Calculated properties

Formula & Symmetry & expt. & Method & Mean atomic volume [Å3/atom] \\
\hline
Na2Pt4Se3S3 & Cm, monoclinic & - & MACE-MPA-0 (machine-learned potential) & 22.1 \\
Nb3Mo4 & C2/m, monoclinic & - & PET-MAD-S 1.6 (machine-learned potential) & 16.7 \\
sphalerite ZnTe & - & volume = 28.22 Å³/atom (diffraction) & PBE+D3(BJ) & 27.9 \\
AgW3 & Fm-3m, cubic & - & PBEsol & 15.9 \\
Ag2In2TeSe3 & Fmm2, orthorhombic & - & PBEsol & 28.6 \\
InGaAl4As6 & C222, orthorhombic & - & PBEsol & 23.7 \\
CuFe & R-3m, rhombohedral & - & CHGNet 0.3.0 (machine-learned potential) & 11.7 \\
VSn3O8 & Immm, orthorhombic & - & AM05 & 11.9 \\
CaSrO4 & I422, tetragonal & - & PBE & 13.2 \\
LiAg3Cl4 & C2/m, monoclinic & - & PBE & 21.1 \\
chalcopyrite MgSiAs2 & - & - & PET-MAD-S 1.6 (machine-learned potential) & 23.5 \\
Cd4SeS3 & P-43m, cubic & - & PET-MAD-S 1.6 (machine-learned potential) & 26.2 \\
LaAg2In & Fm-3m, cubic & volume = 22.90 Å³/atom (diffraction) & PBE & 23.8 \\
TaWO4 & P-421m & - & PBEsol & 11.4 \\
PtCuSn2 & P-3m1, trigonal & - & LDA & 18.8 \\
Ta4NbVN6 & P3 & - & MACE-MPA-0 (machine-learned potential) & 10.9 \\
marcasite FeTe2 & Pnnm, orthorhombic & volume = 21.44 Å³/atom (diffraction) & PBEsol & 20.3 \\
Ta3Ti & Fm-3m, cubic & - & PBE & 18.0 \\
Al2InB3As6 & Cm, monoclinic & - & PET-OMat-S (machine-learned potential) & 19.5 \\
Sn2SeS3 & P-3m1, trigonal & - & r2SCAN+D3(BJ) & 23.9 \\
zinc-blende CuCl & F-43m & volume = 19.90 Å³/atom (diffraction) & PBEsol & 18.7 \\
GaAl3PAs3 & Pm, monoclinic & - & PET-OMAD-S (machine-learned potential) & 22.2 \\
Rb3NaF4 & Pm-3m & - & PBEsol & 20.4 \\
Al2InGa2Sb5 & C2 & - & PBEsol & 30.0 \\